First-principles data

Compound & Symmetry & Case & Functional & Remark & Cell volume per atom [Å3/atom] & measured \\
\hline
marcasite iron ditelluride & - & uniaxial [010] strain of -1% & PET-OMat-S (machine-learned potential) & - & 21.1 & unstrained FeTe2 (Pnnm): volume 21.44 Å³/atom (diffraction) \\
LuPb2AsO6 & P4/mmm & - & MACE-MPA-0 (machine-learned potential) & - & 13.8 & - \\
rock salt chromium monocarbide & - & - & DFT (PBEsol) & - & 8.2 & - \\
SnGe2Se3 & Cm & - & PET-OMAD-S (machine-learned potential) & - & 23.5 & - \\
PtPd2Ni3Si3 & Amm2 & +0.8% biaxial strain parallel to (010) & DFT (PBE) & - & 12.9 & - \\
SrAl2TiO6 & P4/mmm & - & DFT (PBEsol) & - & 9.8 & - \\
SnSi & F-43m & Pmm2 order with 100% unlike pairs & GFN1-xTB (tight binding) & - & 27.4 & - \\
W2MoO9 & Cmmm & uniaxial [100] strain of -2% & PET-OMat-S (machine-learned potential) & - & 15.3 & - \\
LiNbO3-type lithium metatantalate & - & uniaxial [11-20] strain of -1.5% & DFT (PBE) & - & 10.7 & unstrained LiTaO3 (R3c): volume 10.56 Å³/atom (diffraction) \\
aluminium antimonide (AlSb) & Pa-3 & - & MACE-MPA-0 (machine-learned potential) & - & 27.8 & AlSb (F-43m): volume 28.86 Å³/atom (diffraction) \\
LiInO2 & P4/mmm & started as P4mm & r2SCAN meta-GGA & - & 10.2 & - \\
Fe5Co2 & Fmmm & +1.6% biaxial strain parallel to (001) & EAM (force field) & - & 11.8 & - \\
cubic CsO4Cl & - & - & r2SCAN meta-GGA & - & 20.4 & volume 21.01 Å³/atom (diffraction) \\
RbF & Pm-3m & - & DFT (PBE) & - & 20.6 & RbF (Fm-3m): volume 22.43 Å³/atom (diffraction) \\
magnesium chromite (MgCr2O4) & Fd-3m & uniaxial [111] strain of -0.8% & rigid-ion Morse (force field) & not the ground state & 10.5 & unstrained MgCr2O4 (Fd-3m): volume 10.33 Å³/atom (diffraction) \\
WSTe & P-6m2 & at 1.5 GPa & optB88-vdW & - & 21.7 & - \\
orthorhombic GeS & Pnma & - & rVV10 & - & 22.1 & volume 20.48 Å³/atom (diffraction) \\
HgZnSSe & R3m & - & r2SCAN meta-GGA & - & 24.3 & - \\
LiCo3O6 & C2/m & -1% biaxial strain parallel to (001) & PET-OMat-S (machine-learned potential) & - & 9.9 & - \\
ZrNi3 & Pm-3m & - & DFT (PBEsol) & - & 12.6 & ZrNi3 (P63/mmc): volume 13.27 Å³/atom (diffraction) \\
inverse spinel magnesium orthostannate & Imma & - & AM05 & - & 12.0 & - \\
La2Au4AgGa & R-3m & - & MACE-MPA-0 (machine-learned potential) & - & 23.0 & - \\
zirconium(IV) selenide (ZrSe2) & Pa-3 & - & GFN1-xTB (tight binding) & - & 23.4 & - \\
AsI3 & R-3 & at 1.5 GPa & PET-MAD-S 1.6+D3(BJ) (machine-learned potential) & - & 33.9 & AsI3 (R-3) at ambient pressure: volume 40.19 Å³/atom (diffraction) \\
TlLi3Se2 & Cmme & - & PET-OMat-S (machine-learned potential) & - & 32.3 & - \\
potassium strontium orthovanadate (KSrVO4) & Pnma & - & DFT (PBE) & - & 16.1 & volume 15.30 Å³/atom (diffraction) \\
NiSnNb2O8 & C2/m & +1% biaxial strain parallel to (001) & PET-OMat-S (machine-learned potential) & - & 14.4 & - \\
Sr2ZrTiO6 & P4/mmm & ordered P4/mmm structure with 33% unlike-atom pairs & DFT (PBEsol) & - & 13.0 & - \\
cadmium pyrotantalate (Cd2Ta2O7) & Fd-3m & - & DFT (PBEsol) & - & 12.7 & volume 12.71 Å³/atom (diffraction) \\
YCu4Al8 & I4/mmm & -1% biaxial strain in the (100) plane & SevenNet-l3i5 (machine-learned potential) & - & 15.2 & - \\
Cd3Hg3SeTe5 & Cm & - & DFT (PBEsol) & - & 33.5 & - \\
FeIrPd2 & Fm-3m & - & MACE-MPA-0 (machine-learned potential) & - & 15.0 & - \\